Compound & Space group & System & measured & Method & Remark & Result \\
\hline
hcp Zn & P63/mmc & at 15 GPa & - & GGA-PBEsol & - & change in cell volume -11.72 % \\
C1 N2 Ta2 W1 & P$\bar{6}$m2 & - & - & PET-MAD-S 1.6 (machine-learned potential) & - & average volume per atom 11 Å3/atom \\
rhombohedral KNbO3 & R3m & -2.25% biaxial strain in the (0001) plane, other dimensions held & - & GGA-PBE & doubtful & harmonic mean of the directional hole effective masses 1.458 m0 \\
Ag1 Mo3 & Pm$\bar{3}$n & - & - & r²SCAN & - & density of electronic states g(E) within roughly 0.2 eV on either side of the Fermi level 0.751 states/eV per atom; Hill shear modulus 57.11 GPa; Hill Young's modulus E$_{H}$ 158.6 GPa; second-order elastic constant C$_{11}$ 419.2 GPa; second-order elastic constant C$_{12}$ 146.8 GPa; second-order elastic constant C$_{44}$ 29.01 GPa \\
Ag1 Al1 & P2$_{1}$3 & same cell size and shape as PdAl & - & GGA-PBEsol & - & computed bandgap 0.0 eV \\
C1 Si5 & I$\bar{4}$m2 & - & - & PET-OMAD-S (machine-learned potential) & without LO-TO splitting & highest phonon wavenumber at q = 0 (without LO–TO splitting) 596 1/cm \\
N2 Si1 Zn1 & P3m1 & P = 3 GPa & - & GGA-PBEsol & - & harmonic mean of the directional hole effective masses 0.646 m0 \\
C2 Ti1 W1 & Pmm2 & - & - & PET-MAD-S 1.6 (machine-learned potential) & - & average volume per atom 11 Å3/atom \\
Sc2InN3 & I4/mmm & -0.75% biaxial strain in the (001) plane & - & DFT-LDA & doubtful & harmonic mean of the directional hole effective masses 0.467 m0 \\
NaN3 & R-3m & started as R3m & - & GGA-PBEsol & without LO-TO splitting & highest phonon wavenumber at q = 0 (without LO–TO splitting) 2214 1/cm \\
Au1 Ge1 Sc1 & P6$_{3}$mc & (0001)-plane biaxial strain: -3% & unstrained Au1 Ge1 Sc1 (P63mc): volume 18.34 Å³/atom (diffraction) & GGA-PBEsol & - & average volume per atom 18 Å3/atom \\
cubic InP & F$\bar{4}$3m & P = 2 GPa & InP (F-43m) at ambient pressure: C44 46 GPa (single crystal, 298 K), Poisson's ratio 0.36, transverse speed of sound 3.08 km/s, Debye temperature 321 K; InP (zincblende, F-43m) at ambient pressure: longitudinal speed of sound 5.13 km/s (300 K) & GGA-PBEsol & - & second-order elastic constant C$_{44}$ 43.67 GPa; Poisson's ratio (Hill) 0.315; longitudinal wave speed c$_{L}$ in a polycrystal 4.916 km/s; polycrystalline transverse sound velocity 2.557 km/s; Θ$_{D}$ (elastic) 292.8 K \\